First-principles data

Q: What does r2SCAN give for ordered CoGe₀.₅Si₀.₅ in No. 4?
A: The lattice parameter a is 4.477 angstrom, the lattice parameter b is 4.478 angstrom, the unit-cell parameter c is 4.490 angstrom, the ρ_calc is 8.065 g/cm³, the average nearest-neighbor distance is 2.319 angstrom and the cell angle beta (conventional cell) is 90.55 deg.

Task: estimate the PBE result for the point defect F(O) in K₂TaBiO₆ in No. 225 (1/18 substitution).
Answer: lattice parameter a 8.335 angstrom, mean distance between the dopant and its 2 nearest neighbours 2.213 angstrom and relative change in mean atomic volume 3.094 %

Q: What does PBE give for WTi₄C₅ in No. 166?
A: The lattice parameter a is 3.065 angstrom and the unit-cell parameter c is 37.73 angstrom.

Q: What does PBEsol give for Na2CdCl4 in Pbam?
A: The lattice parameter a is 6.984 angstrom, the lattice parameter b is 11.83 angstrom, the unit-cell parameter c is 3.919 angstrom, the ρ_calc is 3.079 g/cm³, the average nearest-neighbor distance is 2.664 angstrom and the mean interatomic distance between cadmium and its 6 nearest neighbouring atoms is 2.631 angstrom.

Q: What does PBEsol give for LaLuO₃ in No. 156?
A: The lattice parameter a is 3.748 angstrom, the unit-cell parameter c is 5.873 angstrom, the ρ_calc is 8.412 g/cm³, the average nearest-neighbor distance is 2.270 angstrom and the shortest nearest-neighbor distance is 2.143 angstrom.

Task: estimate the PBE result for TiMoC in No. 156.
Answer: lattice parameter a 3.015 angstrom, unit-cell parameter c 4.822 angstrom, ρ_calc 6.817 g/cm³, average nearest-neighbor distance 2.119 angstrom and shortest nearest-neighbor distance 2.115 angstrom

Q: What does r2SCAN give for the point defect Bi(Se) in YSeH in No. 187 (1/8 substitution)?
A: The lattice parameter a is 3.853 angstrom, the unit-cell parameter c is 4.010 angstrom, the mean distance between the dopant and its 12 nearest neighbours is 3.039 angstrom and the relative change in mean atomic volume is 3.119 %.

Q: What does PBE give for SnP in No. 164?
A: The lattice parameter a is 4.169 angstrom, the unit-cell parameter c is 6.958 angstrom, the ρ_calc is 4.747 g/cm³, the average nearest-neighbor distance is 2.445 angstrom and the shortest nearest-neighbor distance is 2.196 angstrom.
In the lab, SnP (P-3m1) shows a = 4.392, c = 6.04 Å (hexagonal). In the lab, SnP (GeP type, tetragonal, I4mm) shows a density of 5.68 g/cm³ (high-pressure phase quenched to ambient, powder X-ray diffraction).

Q: What does PBEsol give for the point defect O(N) (next to 3 Ga and 1 In) in InGa₃Al₂N₆ in No. 156 (1/18 substitution)?
A: The lattice parameter a is 3.206 angstrom, the unit-cell parameter c is 15.94 angstrom, the mean distance between the dopant and its 4 nearest neighbours is 2.086 angstrom and the relative change in mean atomic volume is 0.879 %.

Q: What does PBE give for cubic BaCl₂ in No. 225?
A: The lattice parameter a is 7.393 angstrom.
As measured, it has a = 7.34 Å (fluorite).

Q: What does LDA give for ordered AlAs₀.₅P₀.₅ in No. 156?
A: The lattice parameter a is 3.920 angstrom and the unit-cell parameter c is 19.20 angstrom.

Q: What does PBE give for ordered PbHf₀.₅Zr₀.₅O₃ in No. 123?
A: The lattice parameter a is 4.169 angstrom, the unit-cell parameter c is 8.342 angstrom, the ρ_calc is 8.933 g/cm³, the average nearest-neighbor distance is 2.252 angstrom and the mean interatomic distance between zirconium and its 6 nearest neighbouring atoms is 2.090 angstrom.

Q: What does PBE give for GeSi₁₁ in No. 8?
A: The lattice parameter a is 12.89 angstrom, the lattice parameter b is 3.889 angstrom and the unit-cell parameter c is 10.99 angstrom.

Task: estimate the r2SCAN result for MgHgSeTe in R3m.
Answer: lattice parameter a 4.460 angstrom and unit-cell parameter c 43.63 angstrom

Task: estimate the PBEsol result for Ag substituting for Mg in rutile MgF2 in P42/mnm (under -2.4% of biaxial strain in the (001) plane, 1 in 8).
Answer: lattice parameter a 4.514 angstrom, unit-cell parameter c 3.211 angstrom, mean distance between the dopant and its 6 nearest neighbours 2.166 angstrom and relative change in mean atomic volume 3.371 %

Q: What does PBE give for ordered Mg₀.₅Cd₀.₅S₀.₅Te₀.₅ in No. 8 (-0.5% biaxial strain in the (112̄0) plane, indexed on the ordered cell)?
A: The lattice parameter a is 7.495 angstrom, the lattice parameter b is 4.368 angstrom and the unit-cell parameter c is 7.576 angstrom.

Task: estimate the PBEsol result for the point defect Si(Ga) in GaN (with 12.5% silicon).
Answer: lattice parameter a 3.175 angstrom, unit-cell parameter c 5.196 angstrom, mean distance between the dopant and its 4 nearest neighbours 1.794 angstrom and relative change in mean atomic volume -0.344 %

Q: What does PBEsol give for the point defect B(C) in Ge₇C in No. 164 (with 16.7% boron)?
A: The lattice parameter a is 3.820 angstrom, the unit-cell parameter c is 25.51 angstrom, the mean distance between the dopant and its 4 nearest neighbours is 2.251 angstrom and the relative change in mean atomic volume is 0.081 %.

Task: estimate the PBEsol result for CuAlTe₂ in No. 160.
Answer: lattice parameter a 4.255 angstrom and unit-cell parameter c 20.63 angstrom

Task: estimate the PBE result for ordered In₀.₅Al₀.₅Sb in No. 160.
Answer: lattice parameter a 4.542 angstrom and unit-cell parameter c 22.26 angstrom

Q: What does r2SCAN give for HfTi2N3 in P-3m1?
A: The lattice parameter a is 3.085 angstrom and the unit-cell parameter c is 7.459 angstrom.

Task: estimate the r2SCAN result for MgGeP2 in I-42d.
Answer: lattice parameter a 5.757 angstrom, unit-cell parameter c 10.62 angstrom, ρ_calc 3.000 g/cm³, average nearest-neighbor distance 2.382 angstrom and shortest nearest-neighbor distance 2.331 angstrom
Experimentally, MgGeP2 (sphalerite, F-43m) has a density of 2.92 g/cm³ (298 K, X-ray).

Task: estimate the r2SCAN result for Bi substituting for Se in MgCd2SeTe2 in P3m1 (1 in 4).
Answer: lattice parameter a 4.582 angstrom, unit-cell parameter c 10.97 angstrom, mean distance between the dopant and its 4 nearest neighbours 2.886 angstrom and relative change in mean atomic volume 2.607 %

Task: estimate the PBEsol result for ordered W₀.₅Mo₀.₅ in No. 74.
Answer: lattice parameter a 3.142 angstrom, lattice parameter b 4.444 angstrom, unit-cell parameter c 8.878 angstrom, ρ_calc 14.99 g/cm³, average nearest-neighbor distance 2.718 angstrom and shortest nearest-neighbor distance 2.718 angstrom

Task: estimate the PBE result for HfNbAl₆ in No. 12.
Answer: lattice parameter a 9.612 angstrom, lattice parameter b 3.891 angstrom and unit-cell parameter c 7.801 angstrom

Q: What does PBEsol give for the point defect Au(Cd) in ordered Zn₀.₅Cd₀.₅GeP₂ in No. 82 (1/4 substitution)?
A: The lattice parameter a is 5.525 angstrom, the unit-cell parameter c is 10.88 angstrom and the relative change in mean atomic volume is -0.941 %.

Task: estimate the PBE result for Ag₂CO₃ in No. 11.
Answer: lattice parameter a 3.351 angstrom, lattice parameter b 9.747 angstrom, unit-cell parameter c 5.061 angstrom, ρ_calc 5.594 g/cm³, average nearest-neighbor distance 1.604 angstrom and cell angle beta (conventional cell) 98.01 deg
In experiments on it, a = 4.852, b = 9.553, c = 3.255 Å (diffraction structure refinement, on the paper's own axes) and the density is 6.077 g/cm³ (given as specific gravity).

Task: estimate the PBEsol result for ordered Cd₀.₂₅Hg₀.₂₅Zn₀.₅S in No. 8 (at a (101̄0) biaxial strain of +1%).
Answer: lattice parameter a 6.751 angstrom, lattice parameter b 3.977 angstrom and unit-cell parameter c 13.22 angstrom

Task: estimate the PBE result for the point defect N(O) in cubic Ag₂O (1/8 substitution).
Answer: lattice parameter a 4.792 angstrom, mean distance between the dopant and its 4 nearest neighbours 2.016 angstrom and relative change in mean atomic volume -1.186 %

Q: What does PBE+D3(BJ) give for Mo₃SSe₄Te in No. 8?
A: The lattice parameter a is 12.96 angstrom, the lattice parameter b is 3.298 angstrom and the unit-cell parameter c is 9.971 angstrom.

Task: estimate the PBEsol result for TlAlPAs in No. 25.
Answer: lattice parameter a 4.101 angstrom, lattice parameter b 4.136 angstrom and unit-cell parameter c 5.842 angstrom

Task: estimate the PBEsol result for Ag₃Pb₃AuSb in No. 25.
Answer: lattice parameter a 4.492 angstrom, lattice parameter b 9.209 angstrom and unit-cell parameter c 4.566 angstrom